Simulation summary

chalcopyrite SnMgP<sub>2</sub> was studied in PBEsol+D3(BJ) (remark: doubtful: it includes the strain energy of another functional's geometry), where its E<sub>f</sub> equals -0.25 eV/atom. RbNa<sub>2</sub>As (rubidium sodium arsenide) (No. 225) was studied in HSE06, where its calculated band gap equals 1.11 eV. WTi<sub>3</sub>N<sub>4</sub> (tungsten titanium nitride) (No. 156) was studied in MS0, where its near-Fermi-level density of states (DOS, window half-width ≈ 0.2 eV) equals 0.663 states/eV per atom. Within PBEsol, Hf<sub>2</sub>ZrTi<sub>3</sub>N<sub>6</sub> (hafnium zirconium titanium nitride) (No. 12) (-1.6% uniaxial strain along [100]) is found to have a minimum optical phonon frequency ω<sub>min</sub> at the Γ point (imaginary modes negative) of 109.3 1/cm. the Y-Ni-Mn compound YNi<sub>3</sub>Mn<sub>2</sub> (No. 191) was studied in LDA, where its magnetic moment equals 1.26 Bohr magnetons per atom. Within HSE06+BSE, TlCdFBr2 (P21/m) (-0.5% biaxial strain in the (001) plane) is found to have a n(589 nm) with excitonic effects of 2.264. Within optB88-vdW, GeSi<sub>5</sub> (No. 44) (-2.25% uniaxial strain along [010]) is found to have a calculated E<sub>g</sub> (direct) of 1.065 eV. GaAl<sub>2</sub>As<sub>3</sub> (gallium aluminum arsenide) (No. 119) was studied in DD-PBE0, where its calculated E<sub>g</sub> (direct) equals 1.782 eV. InAlTe<sub>3</sub> (indium aluminum telluride) (No. 36) was studied in rVV10, where its G<sub>VRH</sub> equals 8.44 GPa, its Hill Young's modulus E<sub>H</sub> equals 23.04 GPa and its Voigt-Reuss-Hill Poisson ratio ν<sub>VRH</sub> equals 0.364. Within PBEsol+DMFT, C14 Be2V (P63/mmc) is found to have a largest paramagnetic-state d-shell local moment at long times of 0.508 μ_B, a largest instantaneous d-shell moment m<sub>inst</sub> of 1.987 μ_B and a mass enhancement m*/m of 1.494. Within LC-ωPBE, CdI2-type HfS<sub>2</sub> is found to have a calculated band gap of 6.56 eV. When HfS2 (P-3m1) is measured, the band gap is 1.96 eV. Zr<sub>6</sub>Al<sub>2</sub>GaC<sub>3</sub> (zirconium aluminum gallium carbide) (No. 12) (-3% biaxial strain in the (001) plane) was studied in PBEsol, where its cell volume per atom equals 16.1 Å³/atom. Within PBEsol, Sr4CdHgAs4 (Cm) is found to have a transverse wave speed c<sub>T</sub> in a polycrystalline solid of 2.114 km s⁻¹ and a Debye temperature from elastic constants of 230.4 K. Ti<sub>3</sub>MgN<sub>2</sub> (titanium magnesium nitride) (No. 194) was studied in r2SCAN, where its e-ph resistivity at 300 K (I ∥ ab) equals 47.69 μΩ·cm, its phonon contribution to the c-axis resistivity at 300 K equals 46.87 μΩ·cm, its electron-phonon interaction constant lambda equals 0.202 and its 300 K electron mean free path equals 6.461 nm. As (No. 166) was studied in SevenNet-0+D3(BJ) (machine-learned potential), where its cell volume per atom equals 29.6 Å³/atom. Experiment gives As (Cmce) a volume of 22.43 Å³/atom (diffraction). Within r2SCAN, BiAgSCl<sub>2</sub> (No. 63) is found to have a cell volume per atom of 24.3 Å³/atom. In the lab, it shows a volume of 24.02 Å³/atom (diffraction). Within PBEsol, CaZnHgF6 (Imm2) (remark: doubtful) is found to have a hole effective mass m<sub>h</sub>* harmonically averaged over directions of 4.759 m_0. SrPt4Ag (F-43m) was studied in N12-SX, where its near-Fermi-level density of states (DOS, window half-width ≈ 0.2 eV) equals 0.392 states/eV per atom. Mg<sub>3</sub>Nb<sub>2</sub>O<sub>8</sub> (magnesium niobium oxide) (No. 12) (-3% uniaxial strain along [001]) was studied in MACE-MPA-0 (machine-learned potential) (remark: without LO-TO splitting), where its ω<sub>max</sub>(Γ) equals 803 1/cm. Ca<sub>4</sub>Cl<sub>3</sub>FAt<sub>4</sub> (No. 121) was studied in HSE06+D3, where its calculated E<sub>g</sub> (direct) equals 3.964 eV. the Hf-Sc-Zn compound HfScZn<sub>2</sub> (No. 225) (on the lattice of HfTiZn2) was studied in PBEsol (remark: without LO-TO splitting), where its ω<sub>max</sub>(Γ) equals 264 1/cm. Within AM05, ordered Hf<sub>0.5</sub>Ti<sub>0.5</sub>O<sub>2</sub> (No. 13) (on the lattice of HfZrO4) is found to have a calculated E<sub>g</sub> (direct) of 2.650 eV. Within r2SCAN, BeCd3Te3S (Cm) is found to have an electron band mass of 0.14 m_0. Within PBEsol, Al<sub>3</sub>PAs<sub>2</sub> (No. 186) (-2% uniaxial strain along [1-100]) (remark: without LO-TO splitting) is found to have an ω<sub>max</sub>(Γ) of 449 1/cm.